Calculated properties

According to r2SCAN meta-GGA, Li2Hg2GeSe5 (C2) has a magnetic moment of 0.00 μB per atom.
According to HSE06+D3, BeTe (No. 129) has a calculated direct band gap of 2.33 eV, a D_calc of 5.23 g/cm³ and an E_compound − E_competing phases of 154 meV per atom. Experimentally, BeTe (zinc blende, F-43m) has a smallest direct gap of 4.1 eV (300 K, optical reflection). Experimentally, BeTe (zincblende, F-43m) has a density of 5.09 g/cm³ (calculated (X-ray) density).
According to r2SCAN meta-GGA, Ca2Y3Ge3 (No. 193) has a formation energy of -0.85 eV/atom.
At the r2SCAN meta-GGA level, B1 HfN shows a volume per atom of 11.5 A^3/atom. Experimentally, HfN (Fm-3m) has a volume of 11.53 Å³/atom (diffraction).
According to r2SCAN meta-GGA, K3TlF4 (No. 221) has a magnetic moment of 0.00 μB per atom.
According to r2SCAN+rVV10, VO2F (No. 9) has a formation energy of -2.67 eV/atom.
At the PBEsol against the same mixture level, YNi2RhPt2 (Cmmm) (compare: mixture) shows a PBEsol energy relative to the mixture of competing phases of 20 meV per atom.
According to r2SCAN+U, AlTiO3 (No. 62) has a volume per atom of 9.0 A^3/atom.
At the HSE06 hybrid DFT level, orthorhombic KCdF3 (Pnma) shows a calculated direct band gap of 5.42 eV.
At the r2SCAN+rVV10 level, CsRbPdP2 (No. 63) shows a magnetic moment of 0.00 μB per atom.
According to r2SCAN meta-GGA, InSn2Cl5 (No. 140) has a hole effective mass in the heaviest direction of 4.53 m_e, a density of states effective mass of holes mdh of 6.82 m_e, a splitting between the top two valence bands at the VBM of 0.10 eV, a minimum energy spacing between the highest and second-highest valence bands near the band edge of 0.00 eV, an average effective mass m* of the heavier charge carrier relative to that of the lighter one of 3.35 and an averaged effective mass of the heavier carrier type (electron or hole) of 2.17 m_e.
According to r2SCAN, of the electrons alone, at long wavelengths, Na3Sb(AsF6)2F6 (No. 149) has a refractive index of 1.369 and an optical anisotropy Δn of 0.002.
According to r2SCAN+rVV10, ZrNiAl-type ScRuSi has a D_calc of 6.32 g/cm³, an E_compound − E_competing phases of -95 meV per atom, an atomization energy per atom of 6.22 eV/atom and a DOS at EF of 0.21 per eV per atom.
At the r2SCAN+rVV10 level, NaNi2As2 (No. 148) shows a transport spin polarization (negative if minority spins dominate) of 0.0 %, an rms Fermi velocity of 3.79 10⁵ m/s, a ħω_p (minimum over directions) of 0.83 eV, a bulk resistivity times mean free path, ρ0λ of 19.7 10⁻¹⁶ Ω m², a best-axis ρλ product of 7.0 10⁻¹⁶ Ω m² and a worst-axis ρλ product of 231.1 10⁻¹⁶ Ω m².
According to HSE06 hybrid DFT, beta-NaFeO2-type ZnGeN2 has a calculated direct band gap of 3.30 eV. Experiment gives it a band gap of 3.2 eV (powder, diffuse reflectance at room temperature).
At the r2SCAN meta-GGA level, hexagonal VB2 shows an electrical resistivity due to phonon scattering at room temperature in the direction of highest conductivity, calculated with r²SCAN of 6.42 uOhm cm, a maximum-to-minimum directional resistivity ratio from the r²SCAN functional of 1.43, a ρph(77 K) from Ziman's resistivity formula of 0.31 uOhm cm, a temperature coefficient of the phonon-limited resistivity at room temperature in r2SCAN of 0.49 % per K, a Drude momentum relaxation time at room temperature calculated with r²SCAN of 16.0 fs and an unscreened plasma frequency ωp from the r²SCAN functional of 6.16 eV.
At the PBEsol, at 300 K with vibrations level, LiBaBi (No. 62) shows a PBEsol volume at room temperature including vibrational effects of 31.80 A^3/atom.
At the r2SCAN+rVV10 level, La3AsBr3 (No. 221) (remark: the magnetic order is undecided) shows a magnetic moment of 0.00 μB per atom.
At the r2SCAN meta-GGA level, La3AgSnS7 (P63) shows a formation energy of -1.76 eV/atom.
According to r2SCAN meta-GGA, UFe2B2 (No. 139) has a maximum on-site magnetic moment of 1.60 Bohr magnetons, a μ_0M_s of 0.29 T, an unsigned degree of spin polarisation at EF of 18 % and an energy advantage of parallel spin alignment over the best alternative arrangement of 81 meV per magnetic atom.
At the r2SCAN+rVV10 level, NaLi3I4 (No. 29) shows a highest longitudinal piezoelectric stress constant of 0.39 C/m², a highest longitudinal piezoelectric charge constant of 54.3 pC/N, a largest g33 over all crystal orientations of 746.0 mV m/N, a maximum shear piezoelectric coefficient of 66.2 pC/N, a hydrostatic piezoelectric charge coefficient of 10.5 pC/N and a max. k_t² of 15.5 %.
At the GGA-PBEsol level, CaCuN (P4/mmm) shows a ρ(300 K) for 8 nm × 8 nm wire of 36.8 uOhm cm and a ρph(300 K) × density of 257.2 μΩ cm g/cm³.
According to r2SCAN meta-GGA, KZnSn (No. 129) has a volume per atom of 29.4 A^3/atom.
According to GGA-PBEsol, RbHClF (No. 8) has a volume per atom of 24.5 A^3/atom.